Calculated properties

orthorhombic LiVH2P2O8 in P21212 by r²SCAN+U => magnetisation 0.17 T
hexagonal UB2 (uranium diboride) in P6/mmm by r2SCAN => magnetisation 0.42 T, spin polarisation at Fermi level 20 %
La2MnCuAs2O2 in P-4m2 by r2SCAN => magnetisation 0.31 T, spin polarisation at Fermi level 100 %
triclinic C13H13Cl2CuN3OS in P-1 by r²SCAN+rVV10 => magnetisation 0.033 T
rhombohedral In2CeTlBr6 in R3 by r²SCAN+U => magnetisation 0.029 T
monoclinic SrLaO4 in Cm by r2SCAN => magnetisation 0.12 T
orthorhombic AuPd3 in Pmmn by r2SCAN => magnetisation 0.15 T, spin polarisation at Fermi level -72 %
hexagonal CrHfC in P-62m by r2SCAN => magnetisation 0.49 T, spin polarisation at Fermi level -10 %
tetragonal Ga4Eu in I4/mmm by r2SCAN => magnetisation 0.80 T, spin polarisation at Fermi level 36 % [measured: saturation moment per atom 1.38 μB (single crystal, in a saturating field, saturation magnetization)]
rhombohedral GaNi16Y2 in R3m by r2SCAN => magnetisation 0.32 T, spin polarisation at Fermi level -63 %
tetragonal AlZn2Ca5 in I4/mcm by r2SCAN => magnetisation 0.001 T, spin polarisation at Fermi level -20 %
Ca3Cu3(AsO4)4 in P21/c by r²SCAN+U => magnetisation 0.034 T
Ni3VS4 in P-43m by r2SCAN => magnetisation 0.24 T, spin polarisation at Fermi level -73 %
ZnNiCoF6 in P-31c by r²SCAN+U => magnetisation 0.12 T
Ce5Mg8Ge8 in C2/m by r2SCAN => magnetisation 0.13 T, spin polarisation at Fermi level 77 %
trigonal VCuCs2Cl6 in P-3m1 by r²SCAN+U+rVV10 => magnetisation 0.090 T